Computed values

In experiments on Nb2O5 (C2/c), the volume is 11.91 Å³/atom (diffraction). According to r²SCAN+D3(BJ)-ATM, Nb2O5 (space group P21/m) has a cell volume per atom of 12.6 Å3/atom.